Calculated properties

DFT-PBE predicts that WMoS3Se (space group P3m1, No. 156) (under biaxial strain of -1.5% in the (0001) plane) has a calculated E_g (direct) of 1.342 eV.
DFT-HSE06 predicts that GaAlO3 (space group R3m, No. 160) has a calculated E_g (direct) of 4.524 eV. In experiments on GaAlO3 (alloy, R-3c), the band gap is 6.45 eV (film, XPS energy-loss onset).